DFT results

ordered InSe0.5S0.5 [P-6m2], under biaxial strain of +2% in the (0001) plane by PET-MAD-S 1.6+D3(BJ) (machine-learned potential) -> volume per atom 28.6 Å³/atom
CrVHfN3 [I4mm] by DFT-PBEsol (remark: doubtful) -> volume per atom 9.7 Å³/atom
matlockite-type CaFCl, P = 5 GPa by PET-OMat-S+D3(BJ) (machine-learned potential) -> volume per atom 15.8 Å³/atom; vs measured: CaFCl (P4/nmm) at ambient pressure: volume 17.23 Å³/atom (diffraction)
NbP [I4_1md] by DFT-PBE -> volume per atom 16.0 Å³/atom
PdCuAl4 [P4/mmm] by DFT-PBE -> volume per atom 17.1 Å³/atom
low cristobalite (SiO2) by DFT (r2SCAN) -> volume per atom 14.4 Å³/atom; vs measured: volume 14.40 Å³/atom (338 K, diffraction)
L12-ordered Fe3Pt by DFT-PBE -> volume per atom 13.2 Å³/atom; vs measured: volume 12.97 Å³/atom (diffraction)
InAlSb2 [R3m] by DFT-PBEsol -> volume per atom 31.9 Å³/atom
Sr3RuCoO7 [I4mm] by PBE+U -> volume per atom 13.5 Å³/atom
HfPtSe4 [P2/m], under biaxial strain of +0.8% in the (100) plane by PBE+D3(BJ) -> volume per atom 22.6 Å³/atom
PbZnSeTe [Pmm2] by BLYP+D3 -> volume per atom 29.8 Å³/atom
KFeCl4 [P21/c], spins alternating (010) planes by DFT (r2SCAN) -> volume per atom 29.1 Å³/atom; vs measured: KFeCl4 (P21): volume 29.37 Å³/atom (293 K, diffraction)
Si2CGe [Pm], P = 4.5 GPa by PW91 -> volume per atom 15.4 Å³/atom
Sr2ZrRuO6 [C2/m], uniaxial strain ∥ [100]: +3% by DFT-PBE -> volume per atom 13.4 Å³/atom
ordered Si0.5Ge0.5 [Cm], P = 3 GPa by Tersoff (force field) -> volume per atom 21.6 Å³/atom
hexagonal ReB2 [P6_3/mmc], P = 6 GPa by DFT-PBEsol -> volume per atom 8.8 Å³/atom; vs measured: ReB2 (P63/mmc) at ambient pressure: volume 9.08 Å³/atom (diffraction)
VWN2 [Imm2], +1.6% uniaxial strain along [001] by DFT-PBE -> volume per atom 9.6 Å³/atom
CoNiSi4 [R-3m] by PET-OMat-S (machine-learned potential) -> volume per atom 13.0 Å³/atom
Ga2NAs [P3m1], uniaxial strain ∥ [11-20]: +2% by DFT-PBE -> volume per atom 17.6 Å³/atom
GeSi2 [Imma], at 3 GPa by PET-OMat-S (machine-learned potential) -> volume per atom 20.6 Å³/atom
ordered ZnSe0.5S0.5 [P3m1], P3m1 configuration, 25% heteroatomic pairs by Stillinger-Weber (force field) -> volume per atom 21.3 Å³/atom
beta-Si3N4, under biaxial strain of -0.8% in the (10-10) plane by DFT-PBEsol -> volume per atom 10.4 Å³/atom; vs measured: unstrained Si3N4 (P63/m): volume 10.39 Å³/atom (200 K, diffraction)
stannite Cu2CdSnS4 [I-42m] by DFT-PBEsol -> volume per atom 20.8 Å³/atom
NaAuSe [Cmme] by DFT-PBE -> volume per atom 33.4 Å³/atom